Calculated properties

DFT (r2SCAN) gives BeAl$_2$Te$_4$ in I$\bar{4}$, No. 82 a lattice constant a of 5.883 Å and a lattice constant c of 11.81 Å.
DFT (r2SCAN) predicts that Sn$_{\mathrm{In}}$ (site 3 of 6) in In$_6$AlAs$_4$Sb$_3$ in Cm, No. 8 (1/18 substitution) has a lattice constant a of 7.693 Å, a lattice constant b of 4.443 Å, a lattice constant c of 25.29 Å, a mean distance from the doped site to its 4 nearest neighbours of 2.686 Å and a change in volume per atom of 0.610 %.
DFT (r2SCAN) gives Mg$_6$Ir$_2$Rh in P$\bar{3}$m1, No. 164 a lattice constant a of 4.488 Å, a lattice constant c of 8.423 Å, a density of 7.156 g/cm³, a mean distance to the nearest neighbour of 2.628 Å and a shortest distance between two atoms of 2.505 Å.
r2SCAN+D3(BJ) predicts that BrI in Cmcm, No. 63 has a lattice constant a of 7.015 Å, a lattice constant b of 4.983 Å, a lattice constant c of 8.524 Å, a density of 4.610 g/cm³, a mean distance to the nearest neighbour of 2.745 Å and a mean distance from I to its 2 nearest neighbours of 2.745 Å. In the lab, BrI (Cmc21) shows a density of 4.4157 g/cm³ (273 K).
DFT (r2SCAN) gives Ga$_4$NP$_2$As in P$\bar{4}$m2, No. 115 a lattice constant a of 3.743 Å and a lattice constant c of 10.42 Å.
DFT (r2SCAN) gives ScMnGe in I4/mmm, No. 139 a lattice constant a of 3.908 Å and a lattice constant c of 14.06 Å.
DFT (r2SCAN) gives ordered Sn$_{0.25}$Si$_{0.25}$Ge$_{0.5}$ in Pmm2, No. 25 a lattice constant a of 4.120 Å, a lattice constant b of 8.262 Å and a lattice constant c of 11.68 Å.
DFT (r2SCAN) predicts that Li substituting for Au in La6Ir2CoAu in R3 (1 in 4) has a lattice constant a of 7.239 Å, a lattice constant c of 20.09 Å, a mean distance from the doped site to its 7 nearest neighbours of 3.182 Å and a change in volume per atom of 0.423 %.
DFT (r2SCAN) gives a vanadium dopant on a Sn site in SrSnO$_3$ in Imma, No. 74 (1/6 substitution) a lattice constant a of 5.691 Å, a lattice constant b of 7.964 Å, a lattice constant c of 5.728 Å, a mean distance from the doped site to its 6 nearest neighbours of 1.960 Å and a change in volume per atom of -2.132 %.
DFT (r2SCAN) gives Si a lattice constant a of 5.445 Å. In the lab, it shows a = 5.43 Å (diamond, 300 K).
DFT (r2SCAN) predicts that Bi$_{\mathrm{Ge}}$ (5-fold site) in Fe$_2$Ge$_3$ in P$\bar{4}$c2, No. 116 (1/24 substitution) (remark: doubtful: the cells may be in different spin or electronic states, so their differences needn't come from the stated change) has a lattice constant a of 5.622 Å, a lattice constant c of 9.125 Å, a mean distance from the doped site to its 2 nearest neighbours of 2.523 Å and a change in volume per atom of 7.798 %.
DFT (r2SCAN) gives Sc5Ir6Sn in C2/m a lattice constant a of 8.039 Å, a lattice constant b of 13.36 Å and a lattice constant c of 4.453 Å.
DFT (r2SCAN) gives ScNi$_5$Al$_4$ in P4/mmm, No. 123 a lattice constant a of 2.890 Å and a lattice constant c of 14.91 Å.
DFT (r2SCAN) predicts that Co$_3$AlSi$_5$ in P$\bar{1}$, No. 2 has a lattice constant a of 5.357 Å, a lattice constant b of 6.575 Å and a lattice constant c of 7.593 Å.
DFT (r2SCAN) gives Zn$_7$Al in C2/m, No. 12 a lattice constant a of 5.486 Å, a lattice constant b of 5.486 Å and a lattice constant c of 8.224 Å.
DFT (r2SCAN) gives Zr$_{\mathrm{Ti}}$ in TiW$_7$ in Im$\bar{3}$m, No. 229 (1/4 substitution) a lattice constant a of 6.345 Å, a mean distance from the doped site to its 8 nearest neighbours of 2.780 Å and a change in volume per atom of 0.917 %.
DFT (r2SCAN) predicts that Zn3AsCl3 in Pm has a lattice constant a of 6.548 Å, a lattice constant b of 4.035 Å and a lattice constant c of 6.730 Å.
hybrid DFT (HSE06) predicts that Ga$_{\mathrm{B}}$ in Mg$_3$BN$_3$ in P6$_3$/mmc, No. 194 (1/8 substitution) has a lattice constant a of 3.531 Å, a lattice constant c of 16.29 Å, a mean distance from the doped site to its 2 nearest neighbours of 1.729 Å and a change in volume per atom of 1.543 %.
hybrid DFT (HSE06) gives Cd$_{\mathrm{Mg}}$ in MgAl$_2$O$_4$ in Cmcm, No. 63 (1/6 substitution) a lattice constant a of 2.794 Å, a lattice constant b of 9.213 Å, a lattice constant c of 9.422 Å, a mean distance from the doped site to its 6 nearest neighbours of 2.237 Å and a change in volume per atom of 2.059 %.
DFT (r2SCAN) predicts that SrCuGe in P6$_3$/mmc, No. 194 has a lattice constant a of 4.169 Å, a lattice constant c of 9.307 Å, a density of 5.306 g/cm³, a mean distance to the nearest neighbour of 2.721 Å and a shortest distance between two atoms of 2.407 Å.
DFT (r2SCAN) predicts that ZrIrGe in Pnma, No. 62 has a lattice constant a of 6.607 Å, a lattice constant b of 4.041 Å, a lattice constant c of 7.539 Å, a density of 11.75 g/cm³, a mean distance to the nearest neighbour of 2.611 Å and a mean distance from Ge to its 9 nearest neighbours of 2.698 Å. Experimentally, ZrIrGe (Pnma) has a = 6.569, b = 4.027, c = 7.528 Å (polycrystal, powder X-ray diffraction, on the paper's own axes).
DFT (r2SCAN) predicts that Ca$_{\mathrm{Rb}}$ in alpha-RbN$_3$ (1/8 substitution) has a lattice constant a of 6.183 Å, a lattice constant c of 7.538 Å, a mean distance from the doped site to its 8 nearest neighbours of 2.625 Å and a change in volume per atom of -2.961 %.
DFT (r2SCAN) gives Ag$_{\mathrm{In}}$ in Pd$_7$In in Fm$\bar{3}$m, No. 225 (1/4 substitution) a lattice constant a of 7.891 Å, a mean distance from the doped site to its 12 nearest neighbours of 2.793 Å and a change in volume per atom of -0.374 %.
DFT (r2SCAN) gives Sb substituting for As (site 2 of 3) in InAl5N3As3 in Cm (11.1% Sb) a lattice constant a of 13.39 Å, a lattice constant b of 3.647 Å, a lattice constant c of 8.617 Å, a mean distance from the doped site to its 4 nearest neighbours of 2.536 Å and a change in volume per atom of 1.648 %.
DFT (r2SCAN) predicts that tetragonal CuRh$_2$O$_4$ has a lattice constant a of 6.016 Å and a lattice constant c of 8.503 Å. As measured, it has a = 6.173, c = 7.897 Å (tetragonally distorted spinel, 300 K, powder X-ray diffraction).
DFT (r2SCAN) gives CuInSn in P4/nmm, No. 129 a lattice constant a of 4.487 Å, a lattice constant c of 6.393 Å, a density of 7.664 g/cm³, a mean distance to the nearest neighbour of 2.752 Å and a shortest distance between two atoms of 2.746 Å.
r2SCAN+rVV10 predicts that ordered GeSb$_2$S$_{1.5}$Te$_{2.5}$ in Cm, No. 8 has a lattice constant a of 7.121 Å, a lattice constant b of 4.112 Å and a lattice constant c of 26.80 Å.
DFT (r2SCAN) predicts that K$_{\mathrm{Na}}$ in NaVO$_2$F$_2$ in P2$_1$, No. 4 (1/4 substitution) has a lattice constant a of 6.465 Å, a lattice constant b of 3.545 Å, a lattice constant c of 7.301 Å, a mean distance from the doped site to its 6 nearest neighbours of 2.570 Å and a change in volume per atom of 4.846 %.
DFT (r2SCAN) predicts that ordered In$_{0.4}$Ga$_{0.6}$P$_{0.2}$Sb$_{0.8}$ in Cm, No. 8 has a lattice constant a of 7.547 Å, a lattice constant b of 4.372 Å and a lattice constant c of 18.09 Å.
DFT (r2SCAN) predicts that Mo$_6$PtGa in Pm$\bar{3}$, No. 200 has a lattice constant a of 4.968 Å, a density of 11.38 g/cm³, a mean distance to the nearest neighbour of 2.520 Å and a mean distance from Pt to its 12 nearest neighbours of 2.789 Å.
DFT (r2SCAN) gives Co substituting for Mn in CuMn2S4 in I41/amd (1 in 8) a lattice constant a of 6.944 Å, a lattice constant c of 9.834 Å, a mean distance from the doped site to its 6 nearest neighbours of 2.299 Å and a change in volume per atom of -2.095 %.
DFT (r2SCAN) gives P$_{\mathrm{B}}$ in Co$_2$B in I4/mcm, No. 140 (1/8 substitution) a lattice constant a of 4.961 Å, a lattice constant c of 4.311 Å, a mean distance from the doped site to its 10 nearest neighbours of 2.203 Å and a change in volume per atom of 2.851 %.